Computed values

geikielite (MgTiO3)
functional: r²SCAN
computed bandgap energy: 4.06 eV
observed: band gap = 3.7 eV (298 K)

HfVS4, two-dimensional structure, uniaxial strain of +1.6% in the sheet plane, transverse to the shortest primitive vector, no Poisson relaxation
functional: LDA
DOS within ~0.2 eV of E_F: 0.531 states/eV per atom
spin polarization near the Fermi level: 64.82 %
maximum atom-resolved spin moment: 0.835 μ_B

Ca3Mn2O7 in Cmcm, #63, -1.2% biaxial strain parallel to (001)
functional: LDA
maximum atom-resolved spin moment: 2.764 μ_B

Al4PAs2Sb in Pm, #6
functional: PET-MAD-S 1.6 (machine-learned potential)
compression modulus: 65 GPa

SiBr3 in C2/m, #12
functional: r2SCAN+D3(BJ)
unit-cell edge length a: 6.611 angstrom
cell length b: 11.43 angstrom
lattice constant c: 7.471 angstrom
D_calc: 3.315 g cm⁻³
avg. NN distance r_NN: 2.202 angstrom
cell angle beta (conventional cell): 108.0 degrees
observed: a = 6.633, b = 11.438, c = 7.507 Å (single crystal, 173 K, single-crystal X-ray diffraction, on the paper's own axes)

K3BiNb2O9 in P4mm, #99, +3.6% biaxial strain parallel to (001)
functional: GGA-PBE
mean atomic volume: 14.7 Å^3/atom

WMo in Ama2, +2.4% uniaxial strain along [010]
functional: WC
DOS within ~0.2 eV of E_F: 0.445 states/eV per atom

Fe7PtPd6 in P4/mmm, #123, +0.75% biaxial strain parallel to (001)
functional: GGA-PBEsol
mean atomic volume: 13.3 Å^3/atom

K2SbNbO6 in Pmm2, #25
functional: GGA-PBEsol
computed bandgap energy: 0.68 eV

Al5InN6 in P31m, #157, +3% biaxial strain parallel to (0001)
functional: PET-OMAD-S (machine-learned potential)
min. optical phonon freq. at Γ (imag. as negative): 167.6 cm^-1

SnMgO2, sheet, on the lattice of SnCdO2
functional: PW91
computed bandgap energy: 2.22 eV

Mn3FeSi4 in R3, #146
functional: GGA-PBEsol
net magnetic moment μ: 0.34 Bohr magnetons per atom

BaCaTi2O6 in P4/mmm, #123, -1.6% biaxial strain parallel to (110)
functional: SevenNet-l3i5+D3(BJ) (machine-learned potential)
E_strained − E_unstrained: 6.993 meV/atom
half-trace of the in-plane stress tensor (compression negative): -5.906 GPa

CuGaSeTe in P4/mmm, #123
functional: MACE-MPA-0 (machine-learned potential)
mean atomic volume: 21.1 Å^3/atom

Ti2TaWCo8 in R3m, #160, (0001) plane strained biaxially by +2%, remaining dimensions unchanged
functional: GGA-PBE
DOS within ~0.4 eV of E_F: 1.587 states/eV per atom
spin polarization near the Fermi level: -14.20 %
maximum atom-resolved spin moment: 0.735 μ_B
half-trace of the in-plane stress tensor (compression negative): 9.459 GPa

ZrNbN2 in P4/mmm, #123
functional: LAK
DOS within ~0.2 eV of E_F: 0.433 states/eV per atom

NbCr2Si6 in C222, #21, +2% biaxial strain parallel to (001)
functional: GGA-PBEsol
computed bandgap energy: 0.00 eV

Sc2TeSe in P3m1, #156
functional: PBE+D3(BJ)
min. optical phonon freq. at Γ (imag. as negative): 27.81 cm^-1

CdSnO2 in P4mm, #99, under 3 GPa
functional: LDA
mean atomic volume: 15.1 Å^3/atom

HfV3Si8 in Amm2, +1.5% uniaxial strain along [001], other dimensions held
functional: GGA-PBE
DOS within ~0.4 eV of E_F: 0.543 states/eV per atom

Cu2ZnSnO4 in P-3m1, #164
functional: GGA-PBE
unit-cell edge length a: 3.312 angstrom
lattice constant c: 11.55 angstrom
D_calc: 5.675 g cm⁻³
avg. NN distance r_NN: 1.911 angstrom

CeFeSi in P4/nmm, #129
functional: GGA-PBEsol
formation energy from the elements: -0.63 eV per atom

cubic Ca3AsI3 in Pm-3m, #221
functional: GGA-PBEsol
remark: doubtful
direction-averaged optical dielectric constant: 6.287
long-wavelength refractive index n_∞ averaged over polarisation directions: 2.507

Sn2Si3C4Ge in R3m, #160
functional: r²SCAN
DOS within ~0.2 eV of E_F: 0.167 states/eV per atom

Mo2CoNi2 in I4mm, #107
functional: MACE-MPA-0 (machine-learned potential)
mean atomic volume: 12.8 Å^3/atom

gamma-Si3N4 in Fd-3m, #227
functional: HSE06@PBE
computed bandgap energy: 4.67 eV
observed: band gap = 4.85 eV (powder, soft X-ray emission and absorption)

PTaO4 in Cmmm, #65
functional: GGA-PBEsol
mean atomic volume: 9.5 Å^3/atom

TaNbO5 in P21/m, #11, -4.5% biaxial strain parallel to (001)
functional: GGA-PBE
effective mass of electrons: 0.38 m_0

Ba2ZrSnO6 in P4/mmm, #123
functional: GGA-PBE
remark: doubtful: it includes the strain energy of another functional's geometry
formation energy from the elements: -2.73 eV per atom

ZrNbNO3 in P21, #4
functional: SCAN
harmonic mean of the directional hole effective masses: 1.796 m_0

GeC, two-dimensional structure, uniaxial Δa/a_0 = +0.8%, with a the shortest lattice vector
functional: PBE+D3
min. optical phonon freq. at Γ (imag. as negative): 298.3 cm^-1

In2GaAs3 in Imm2, #44
functional: r²SCAN
remark: doubtful: it includes the strain energy of another functional's geometry
formation energy from the elements: -0.40 eV per atom